DFT results

monoclinic Ga1 In1 O3 (space group Cm), biaxial ε∥ = -3%, (100) plane by PBE -> calculated Eg 1.17 eV [experiment: unstrained Ga1 In1 O3 (β-Ga2O3 type, C2/m): band gap 3.3 eV (approximate)]
tetragonal Re2 Zn1 (space group I4/mmm) by PBEsol -> electronic density of states near the Fermi level (within about 0.2 eV) 0.377 states/eV per atom, average electron speed at the Fermi level 5.211 10⁵ m/s
monoclinic Bi1 Sb3 Te6 (space group Cm), biaxial ε∥ = +2.4%, (100) plane by MACE-MPA-0+D3(BJ) (machine-learned potential) -> E_strain 5.401 meV per atom, average of the two in-plane principal stresses (tension taken as positive) 1.093 GPa
CoBr2, sheet by r2SCAN -> E_vac − E_VBM 6.72 eV
3C-gallium phosphide by GFN1-xTB (tight binding) (remark: without LO-TO splitting) -> highest Γ-point phonon frequency 300 cm^-1 [experiment: highest zone-centre phonon 364.2 cm⁻¹ (far-infrared ellipsometry)]
kyanite (Al2SiO5) (space group P-1) by r2SCAN -> enthalpy of formation -3.26 eV per atom [experiment: formation enthalpy -2589.5 kJ/mol (kyanite, 298 K)]
monoclinic Al1 As5 Ga6 Sb2 (space group Cm) by PBE -> average volume per atom 25.5 Å³ per atom
monoclinic Ge1 Hf1 O8 Si2 (space group Pm), biaxial ε∥ = -1.5%, (010) plane by PET-OMAD-S (machine-learned potential) -> E_strain 6.285 meV per atom, average of the two in-plane principal stresses (tension taken as positive) -7.391 GPa